Simulation summary

| compound | space group | case | experiment | functional | remark | result |
|---|---|---|---|---|---|---|
| spinel magnesium indium oxide | - | - | - | LDA | doubtful: it includes the strain energy of another functional's geometry | formation energy -2.08 eV/atom |
| GeSi3C4 | P3m1 | +1.5% uniaxial strain along [0001] | - | GFN1-xTB (tight binding) | - | hole mass (harmonic mean over directions) 0.917 m_e; energy relative to the unstrained cell 3.194 meV/atom; uniaxial stress, positive in tension 5.857 GPa |
| NiCo2S4 | Fd-3m | - | - | PBEsol | - | volume 13.9 Å³/atom |
| Mn-Co-Pt-Pd compound MnCoPt3Pd3 | P-4m2, no. 115 | uniaxial strain ∥ [001]: -3.6% | - | PBE | - | mean transverse strain 1.498 % |
| indium manganese tin telluride (In2MnSnTe4) | I-42m, no. 121 | +1.6% isotropic strain within the (001) plane | - | PBEsol | - | magnetic moment 0.00 μB/atom |
| zinc-blende gallium(III) nitride | - | - | GaN (P63mc): volume 11.52 Å³/atom (diffraction) | PBE | - | volume 11.8 Å³/atom |
| Zr-Cu-In-Bi compound ZrCuInBi | P4/nmm, no. 129 | -1% isotropic strain within the (001) plane | - | PBE | - | density of states within about 0.2 eV of the Fermi level 0.412 states/eV per atom; energy relative to the unstrained cell 2.363 meV/atom |
| 2H-elemental silver | - | -0.75% isotropic strain within the (11-20) plane | - | r2SCAN | - | density of states within about 0.2 eV of the Fermi level 0.275 states/eV per atom; mean Fermi velocity 13.74 10⁵ m/s |
| ordered SnS1.5Se0.5 | Cm, no. 8 | ordered, space group Cm, 42% unlike pairs | - | LDA | - | energy relative to the Cm order with 38% unlike pairs -0.757 meV/atom |
| anti-Ruddlesden-Popper Sr4P2O | - | - | - | HSE06@PBE | - | computed smallest direct gap 2.131 eV |
| bismuth gallium thallium oxide (Bi2GaTlO6) | P-6m2, no. 187 | - | - | SevenNet-0+D3(BJ) (machine-learned potential) | - | formation energy -1.27 eV/atom |
| KNbCl6 (potassium hexachloroniobate(V)) | F-43m, no. 216 | ε_biax = +2.4% in the (001) plane, all other strains zero | - | PBE+D3(BJ) | - | lowest optical phonon at the zone centre (negative if imaginary) -29.92 cm⁻¹ |
| Sb2PCl | P3m1, no. 156 | - | - | LAK | doubtful | density of states within about 0.4 eV of the Fermi level 0.327 states/eV per atom |
| iron cobalt telluride (FeCo2Te4) | C2/m, no. 12 | pressure: 10 GPa | - | PBE | - | lattice constant a 11.98 Å; lattice constant b 3.780 Å; lattice constant c 6.450 Å; density 9.034 g/cm³; mean distance to the nearest neighbour 2.489 Å; shortest distance from Te to its first shell of neighbours 2.473 Å |
| Ca2P | R-3m | -0.5% biaxial strain in the (0001) plane | - | r2SCAN+D3(BJ) | - | volume 34.0 Å³/atom |
| scandium tantalum carbide (ScTaC2) | R-3m, no. 166 | - | - | PBEsol | - | volume 11.5 Å³/atom |
| alpha-AuO2F6 | - | pressure: 2 GPa | AuO2F6 (P-1) at ambient pressure: volume 13.06 Å³/atom (diffraction) | r2SCAN+D3(BJ) | - | volume 11.7 Å³/atom |
| NbSe2 (niobium diselenide) | - | two-dimensional crystal, both in-plane lattice constants changed by -1.2% | - | PBEsol | without LO-TO splitting | highest zone-center phonon 298 cm-1 |
| iron cobalt sulfide (FeCo2S4) | C2/m, no. 12 | - | - | PET-OMat-S (machine-learned potential) | - | volume 13.7 Å³/atom |
| ordered Sn0.375Si0.625 | P-43m, no. 215 | uniaxial strain ∥ [111]: +1.2% | - | MACE-MPA-0 (machine-learned potential) | - | energy relative to the unstrained cell 0.981 meV/atom; uniaxial stress, positive in tension 1.008 GPa |
| ordered Hf0.25Zr0.5Ti0.25O2 | Pmm2, no. 25 | - | - | PBEsol+U | - | computed smallest direct gap 3.341 eV |
| lanthanum lutetium scandium oxide (LaLuSc2O6) | R32, no. 155 | at the lattice parameters of LaLuIn2O6 | - | PBEsol | - | mean distance to the nearest neighbour 2.152 Å; mean distance from the Sc site to its 6 nearest neighbours 2.130 Å |
| titanium vanadium tantalum oxide (TiV2TaO8) | Pm, no. 6 | at the lattice parameters of TiNb2TaO8 | - | PBE | - | magnetic moment 0.25 μB/atom |
| Mg2ZrTiO6 | P4/mmm | - | - | PBEsol | without LO-TO splitting | highest zone-center phonon 896 cm-1 |
| CsRbAu2O4 | Amm2 | - | - | PBEsol | - | lattice constant b 4.970 Å; lattice constant c 12.24 Å; density 6.105 g/cm³ |
| calcium silver arsenide (CaAgAs) | P63/mmc, no. 194 | - | - | PBE | - | lowest optical phonon at the zone centre (negative if imaginary) -39.32 cm⁻¹ |
| Na2SbNbO6 | R-3, no. 148 | - | - | SevenNet-l3i5+D3(BJ) (machine-learned potential) | - | formation energy -2.07 eV/atom |
| Ta3VN4O4 | Cm, no. 8 | uniaxial strain ∥ [010]: -3% | - | r2SCAN | - | computed smallest direct gap 1.597 eV |
| LaZnPO | P4/nmm, no. 129 | +0.5% isotropic strain within the (100) plane | unstrained LaZnPO (P4/nmm): a = 4.04, c = 8.908 Å (powder) | PBE | - | lattice constant c 8.996 Å; density 5.653 g/cm³; mean distance to the nearest neighbour 2.434 Å; shortest distance from O to its first shell of neighbours 2.373 Å; longest distance from O to its first shell of neighbours 2.381 Å; strain normal to the (100) plane -0.234 % |
| MgCd2ZnS4 | I-4 | - | - | PET-OMAD-S+D3(BJ) (machine-learned potential) | - | shear modulus (Hill average) 19.21 GPa; Young's modulus (Hill average) 52.61 GPa; elastic constant C11 81.52 GPa; elastic constant C12 60.37 GPa; elastic constant C13 59.92 GPa; elastic constant C33 81.80 GPa |
| zinc-blende ZnS | F-43m | +2% biaxial strain in the (111) plane, other dimensions held | unstrained ZnS (sphalerite, F-43m): band gap 3.54 eV (298 K) | HSE06 | - | computed smallest direct gap 2.676 eV |
| lanthanum yttrium gallium oxide (LaYGa2O6) | I-42m, no. 121 | at the lattice parameters of LaYAl2O6 | - | r2SCAN | - | computed band gap 4.15 eV |